First-principles data

We ran HSE06@PBE on Sr<sub>2</sub>F<sub>3</sub>Cl [R3m] and found that its calculated smallest direct gap is 7.419 eV.

When intermetallic TiMo<sub>2</sub>AlCo<sub>8</sub> [P3m1] is calculated with DFT-PBEsol, the volume is 12 Å³/atom.

We ran DFT (LDA) on Mg<sub>2</sub>PbSbBr<sub>3</sub> [P4/mmm] (at 1 GPa) and found that its change in volume is -2.316 %.

We ran DFT-PBE on TaTi<sub>2</sub>C<sub>2</sub>Si [P-6m2] (remark: doubtful: the average over energy may be far from the value at the Fermi level itself, and can even change the other way) and found that its density of states within about 0.4 eV of the Fermi level is 0.367 states/eV per atom.

We ran optB88-vdW on ruthenium niobium nitride (RuNb<sub>2</sub>N<sub>3</sub>) [P-62m] (remark: doubtful: it includes the strain energy of another functional's geometry) and found that its energy of formation is -0.6 eV/atom.

We ran PET-MAD-S 1.6+D3(BJ) (machine-learned potential) on gallium aluminum nitride (GaAl<sub>3</sub>N<sub>4</sub>) [P3m1] and found that its volume is 11 Å³/atom.

We ran DFT-PBEsol on BaAlSi [P-6m2] (-1.5% biaxial strain in the (0001) plane) and found that its calculated band gap is 0.0 eV.

When gallium sulfide (GaS) [P-6m2] (biaxially strained by -1.5% in the (0001) plane) is calculated with PBE+D3(BJ), the volume is 21 Å³/atom. When unstrained GaS (P63/mmc) is measured, the volume is 21.57 Å³/atom (diffraction).

When YbNiSb half-Heusler is calculated with DFT-PBEsol, the density is 9.560 g/cm³, the mean distance to the nearest neighbour is 2.712 Å, the lattice constant a is 6.262 Å and the mean distance from the Yb site to its 4 nearest neighbours is 2.712 Å. When it is measured, a = 6.238 Å (diffraction).

When In<sub>2</sub>NSe [R-3m] (at the lattice parameters of In<sub>2</sub>NTe) is calculated with DFT-PBE, the density of states within about 0.2 eV of the Fermi level is 0.286 states/eV per atom and the mean Fermi velocity is 8.485 10⁵ m/s.

When barium cadmium phosphide (BaCd<sub>2</sub>P<sub>2</sub>) [P-3m1] (biaxially strained by +1% in the (11-20) plane) is calculated with DFT-PBE, the volume is 26 Å³/atom.

We ran DFT-PBEsol on MnP-type FeAs and found that its longest distance from As to its first shell of neighbours is 2.458 Å.